DFT results

HSE06 run on hexagonal TmSF (P6_3/mmc) (remark: 4f levels left out) finished: calculated smallest direct gap = 4.41 eV
HSE06 run on monoclinic SbS3F5 (C2) finished: calculated smallest direct gap = 1.45 eV
HSE06 run on α-OsP4 finished: calculated smallest direct gap = 1.72 eV [experiment: OsP4 (h, triclinic, P-1): band gap 0.6 eV (powder, 450 to 500 K, thermal gap, twice the resistivity activation energy, resistivity vs temperature)]
HSE06 run on orthorhombic SrCa2MgSi2 (Pmc2_1) finished: calculated smallest direct gap = 0.61 eV
HSE06 run on orthorhombic La2Si4CN6 (Pnma) finished: calculated smallest direct gap = 3.37 eV
HSE06 run on tetragonal Ag4CuI4Br (I-4) finished: calculated smallest direct gap = 2.37 eV
HSE06 run on chalcopyrite CdSiAs2 finished: calculated smallest direct gap = 1.43 eV, D_calc = 5.03 g/cm3, energy relative to the most stable decomposition products = -51 meV atom⁻¹ [experiment: band gap 1.55 eV, density 5.117 g/cm³ (chalcopyrite, X-ray)]
HSE06 run on KLiO (Cmce) finished: calculated smallest direct gap = 4.13 eV